PBEsol+DMFT gives MoVSe$_{4}$ (Pmma) a largest paramagnetic-state d-shell local moment at long times of 0.469 μB and a maximum instantaneous local moment of a d shell of 1.886 μB.

HSE06 predicts that Pb replacing Al in La$_{6}$Al$_{2}$NO (Fm$\bar{3}$m) (1 in 8) has a D(E) averaged from about 0.4 eV below to about 0.4 eV above E$_{F}$ of 0.398 states/eV per atom.

PBEsol gives Mn$_{14}$FeCo (P4/mmm) (remark: doubtful: two programs disagree under PBEsol) a D(E) averaged from about 0.4 eV below to about 0.4 eV above E$_{F}$ of 1.277 states/eV per atom.

PBEsol predicts that a (100)-oriented surface of PbSnSe$_{2}$ (P4/nmm) (8.7 Å film) has an average nearest-neighbor distance of 2.802 Å, a separation of the film's two opposite outermost atomic planes of 6.351 Å and a min. internuclear distance of 2.770 Å.

vdW-DF3-opt1 predicts that Nb3Ir (Pm-3n) has a D(E) averaged from about 0.4 eV below to about 0.4 eV above E$_{F}$ of 0.801 states/eV per atom.

HSE06 gives In$_{5}$Al$_{3}$N$_{8}$ (Pm) an a-axis lattice constant of 5.393 Å, a b of 6.727 Å and a c-axis lattice parameter of 5.878 Å.

r²SCAN+SOC gives Al replacing Ga in SrMgPd$_{2}$Ga (I$\bar{4}$m2) (1 in 5) a D(E) averaged from about 0.4 eV below to about 0.4 eV above E$_{F}$ of 0.434 states/eV per atom.

r²SCAN predicts that Cu replacing Co (site 3 of 5) in Co$_{5}$Pt$_{2}$Ni (R3m) (5% Cu) (remark: doubtful: the k-mesh, or the interpolation on it, may be too coarse) has an a-axis lattice constant of 2.610 Å and a c-axis lattice parameter of 49.97 Å.

SevenNet-0+D3(BJ) (machine-learned potential) predicts that Ca3Al2O6 (I4/mmm) has a cell volume per atom of 12 Å³ per atom. When Ca3Al2O6 (Pm-3m) is measured, the volume is 13.43 Å³/atom (diffraction).

MACE-MPA-0 (machine-learned potential) gives a neutral vacancy on the Nb sublattice (next to 4 Ir and 8 Ru) in Nb$_{3}$Ru$_{7}$Ir$_{2}$ (P$\bar{4}$m2) (48-atom cell, from the pure elements) a defect formation enthalpy ΔH$_{f}$ of 4.1 eV.

r²SCAN predicts that a (100)-oriented surface of CrRu$_{2}$ (Pnma) (5.1 Å film) has an average nearest-neighbor distance of 2.436 Å, a separation of the film's two opposite outermost atomic planes of 4.092 Å and a min. internuclear distance of 2.352 Å.

TM gives MoWO3 (R3c) (remark: doubtful: it includes the strain energy of another functional's geometry) a formation energy of -1.7 eV per atom.